Computed values

Task: estimate the r2SCAN result for MnRhB2 (P2_1/c, monoclinic).
Answer: largest local moment 2.76 μ_B, saturation magnetic polarisation J_s 0.93 T, abs((N_↑ − N_↓)/(N_↑ + N_↓)) at E_F 23 % and energy of the lowest non-ferromagnetic order relative to the ferromagnetic state 5 meV per magnetic atom

Task: estimate the r2SCAN result for RbV12S4 (Cmmm) (remark: the magnetic order is undecided).
Answer: largest local moment 0.75 μ_B, saturation magnetic polarisation J_s 0.03 T and abs((N_↑ − N_↓)/(N_↑ + N_↓)) at E_F 13 %

Q: What does r2SCAN give for Y5Sb4 (Cmce)?
A: The largest local moment is 0.26 μ_B, the saturation magnetic polarisation J_s is 0.11 T, the abs((N_↑ − N_↓)/(N_↑ + N_↓)) at E_F is 8 % and the energy of the lowest non-ferromagnetic order relative to the ferromagnetic state is 16 meV per magnetic atom.

Task: estimate the r2SCAN result for FeIr4B2 (P-3m1).
Answer: largest local moment 3.27 μ_B, saturation magnetic polarisation J_s 0.00 T, abs((N_↑ − N_↓)/(N_↑ + N_↓)) at E_F 0.00 % and energy of the lowest non-ferromagnetic order relative to the ferromagnetic state -18 meV per magnetic atom

Task: estimate the r2SCAN result for Mn2NiPd5 (Cmmm).
Answer: largest local moment 4.09 μ_B, saturation magnetic polarisation J_s 1.06 T, abs((N_↑ − N_↓)/(N_↑ + N_↓)) at E_F 58 % and energy of the lowest non-ferromagnetic order relative to the ferromagnetic state 68 meV per magnetic atom

Q: What does r2SCAN+rVV10 give for V7CH3Se14 (P3, trigonal) (remark: the magnetic order is undecided)?
A: The largest local moment is 1.43 μ_B, the saturation magnetic polarisation J_s is 0.19 T, the abs((N_↑ − N_↓)/(N_↑ + N_↓)) at E_F is 64 % and the energy of the lowest non-ferromagnetic order relative to the ferromagnetic state is 1 meV per magnetic atom.

Task: estimate the r2SCAN result for CuMoN2 (P-6m2, hexagonal).
Answer: largest local moment 0.20 μ_B, saturation magnetic polarisation J_s 0.17 T, abs((N_↑ − N_↓)/(N_↑ + N_↓)) at E_F 64 % and energy of the lowest non-ferromagnetic order relative to the ferromagnetic state 5 meV per magnetic atom

Task: estimate the r2SCAN+rVV10 result for AgAlF6 (R-3, rhombohedral).
Answer: largest local moment 1.01 μ_B, saturation magnetic polarisation J_s 0.26 T and energy of the lowest non-ferromagnetic order relative to the ferromagnetic state 5 meV per magnetic atom

In experiments on Co2ZrAl (Fm-3m), the saturation moment per atom is 0.152 μB (at 4.2 or 5 K).
Q: What does r2SCAN give for Heusler Co2ZrAl?
A: The largest local moment is 1.27 μ_B, the saturation magnetic polarisation J_s is 0.00 T, the abs((N_↑ − N_↓)/(N_↑ + N_↓)) at E_F is 0.00 % and the energy of the lowest non-ferromagnetic order relative to the ferromagnetic state is -56 meV per magnetic atom.

Measurements on Gd3Sc2Al3O12 (Ia-3d) find an ordered moment of 6.77 μB (powder, for Gd, field-saturated magnetisation per Gd at 2 K).
Q: What does r2SCAN+rVV10 give for GSAG (Gd3Sc2Al3O12) (remark: the magnetic order is undecided)?
A: The largest local moment is 6.88 μ_B, the saturation magnetic polarisation J_s is 0.00 T and the energy of the lowest non-ferromagnetic order relative to the ferromagnetic state is -1 meV per magnetic atom.

Task: estimate the r2SCANh result for GdHf16Ta(CN2)9N18 (P3m1, trigonal) (remark: the magnetic order is undecided).
Answer: largest local moment 6.86 μ_B and saturation magnetic polarisation J_s 0.11 T

Q: What does r2SCAN give for NaGdI4 (P2/m)?
A: The largest local moment is 7.00 μ_B, the saturation magnetic polarisation J_s is 0.00 T and the energy of the lowest non-ferromagnetic order relative to the ferromagnetic state is -0.7 meV per magnetic atom.

Task: estimate the HSE06 result for LaBi7Fe6(BO3)14 (R-3).
Answer: largest local moment 4.08 μ_B, saturation magnetic polarisation J_s 0.00 T and energy of the lowest non-ferromagnetic order relative to the ferromagnetic state -5 meV per magnetic atom

Q: What does r2SCAN+rVV10 give for Bi23CmSe30S6 (Cm, monoclinic) (remark: the magnetic order is undecided)?
A: The largest local moment is 6.73 μ_B, the saturation magnetic polarisation J_s is 0.05 T and the energy of the lowest non-ferromagnetic order relative to the ferromagnetic state is 0.0 meV per magnetic atom.

Q: What does r2SCAN give for Co3N (P6322)?
A: The largest local moment is 1.35 μ_B, the saturation magnetic polarisation J_s is 0.00 T, the abs((N_↑ − N_↓)/(N_↑ + N_↓)) at E_F is 0.00 % and the energy of the lowest non-ferromagnetic order relative to the ferromagnetic state is -21 meV per magnetic atom.

Task: estimate the r2SCAN result for V2SiO4 (Pnma, orthorhombic) (remark: the magnetic order is undecided).
Answer: largest local moment 2.24 μ_B, saturation magnetic polarisation J_s 0.00 T and energy of the lowest non-ferromagnetic order relative to the ferromagnetic state -92 meV per magnetic atom

Q: What does r2SCAN give for BaRhCu2Al2 (P4/nmm, tetragonal)?
A: The largest local moment is 0.08 μ_B, the saturation magnetic polarisation J_s is 0.00 T, the abs((N_↑ − N_↓)/(N_↑ + N_↓)) at E_F is 0.00 % and the energy of the lowest non-ferromagnetic order relative to the ferromagnetic state is -41 meV per magnetic atom.

Task: estimate the r2SCAN result for MnHf29N40 (Cm, monoclinic) (remark: the magnetic order is undecided).
Answer: largest local moment 2.31 μ_B, saturation magnetic polarisation J_s 0.04 T and energy of the lowest non-ferromagnetic order relative to the ferromagnetic state 0.0 meV per magnetic atom

Q: What does r2SCAN+U give for KFeAs2O7 (P2_1/c, monoclinic)?
A: The largest local moment is 4.03 μ_B, the saturation magnetic polarisation J_s is 0.00 T and the energy of the lowest non-ferromagnetic order relative to the ferromagnetic state is -12 meV per magnetic atom.

Task: estimate the r2SCAN result for ordered RbMg0.5Zn0.5MnAs2 (C222, orthorhombic).
Answer: largest local moment 3.95 μ_B, saturation magnetic polarisation J_s 0.36 T, abs((N_↑ − N_↓)/(N_↑ + N_↓)) at E_F 100 % and energy of the lowest non-ferromagnetic order relative to the ferromagnetic state 31 meV per magnetic atom

Q: What does r2SCAN give for GdAg8Ga7O8S8 (P1, triclinic) (remark: the magnetic order is undecided)?
A: The largest local moment is 6.83 μ_B, the saturation magnetic polarisation J_s is 0.14 T and the energy of the lowest non-ferromagnetic order relative to the ferromagnetic state is 0.0 meV per magnetic atom.

Q: What does r2SCAN give for Hf3TaFe4Sn4 (P-43m)?
A: The largest local moment is 2.00 μ_B, the saturation magnetic polarisation J_s is 0.35 T, the abs((N_↑ − N_↓)/(N_↑ + N_↓)) at E_F is 78 % and the energy of the lowest non-ferromagnetic order relative to the ferromagnetic state is 32 meV per magnetic atom.

Task: estimate the r2SCAN result for Fe6AlSn (P4/mmm).
Answer: largest local moment 2.74 μ_B, saturation magnetic polarisation J_s 1.71 T, abs((N_↑ − N_↓)/(N_↑ + N_↓)) at E_F 33 % and energy of the lowest non-ferromagnetic order relative to the ferromagnetic state 64 meV per magnetic atom

Task: estimate the r2SCAN result for Co2Pt3Cd (P4/mmm, tetragonal) (remark: the magnetic order is undecided).
Answer: largest local moment 2.24 μ_B, saturation magnetic polarisation J_s 0.00 T, abs((N_↑ − N_↓)/(N_↑ + N_↓)) at E_F 0.00 % and energy of the lowest non-ferromagnetic order relative to the ferromagnetic state -4 meV per magnetic atom

Q: What does r2SCAN give for MnGa3Nb11MoO36 (P1, triclinic) (remark: the magnetic order is undecided)?
A: The largest local moment is 4.07 μ_B, the saturation magnetic polarisation J_s is 0.09 T and the energy of the lowest non-ferromagnetic order relative to the ferromagnetic state is 0.0 meV per magnetic atom.

Q: What does r2SCAN+U+rVV10 give for Sr2NiF6 (P21/c) (remark: the magnetic order is undecided)?
A: The largest local moment is 1.75 μ_B, the saturation magnetic polarisation J_s is 0.20 T and the energy of the lowest non-ferromagnetic order relative to the ferromagnetic state is 0.0 meV per magnetic atom.

Task: estimate the r2SCAN result for Sc6Fe2Al (Immm, orthorhombic).
Answer: largest local moment 2.25 μ_B, saturation magnetic polarisation J_s 0.14 T, abs((N_↑ − N_↓)/(N_↑ + N_↓)) at E_F 9 % and energy of the lowest non-ferromagnetic order relative to the ferromagnetic state 10 meV per magnetic atom

Task: estimate the r2SCAN+U result for Ba4AgMo5O20 (P-1, triclinic) (remark: the magnetic order is undecided).
Answer: largest local moment 0.45 μ_B, saturation magnetic polarisation J_s 0.02 T and energy of the lowest non-ferromagnetic order relative to the ferromagnetic state 0.0 meV per magnetic atom

Task: estimate the r2SCAN result for LiRh2O4 (P2_1/c, monoclinic).
Answer: largest local moment 0.25 μ_B, saturation magnetic polarisation J_s 0.00 T and energy of the lowest non-ferromagnetic order relative to the ferromagnetic state -2 meV per magnetic atom

Task: estimate the r2SCAN+rVV10 result for Zn2Al4Cr6Te15 (P31m, trigonal) (remark: the magnetic order is undecided).
Answer: largest local moment 3.59 μ_B, saturation magnetic polarisation J_s 0.34 T, abs((N_↑ − N_↓)/(N_↑ + N_↓)) at E_F 100 % and energy of the lowest non-ferromagnetic order relative to the ferromagnetic state 0.0 meV per magnetic atom

Q: What does r2SCAN give for CeBiHf10O24 (P1, triclinic)?
A: The largest local moment is 0.13 μ_B.

Task: estimate the r2SCAN result for Y6Zr3NbSn6 (P312, trigonal) (remark: the magnetic order is undecided).
Answer: largest local moment 0.33 μ_B, saturation magnetic polarisation J_s 0.00 T and abs((N_↑ − N_↓)/(N_↑ + N_↓)) at E_F 0.00 %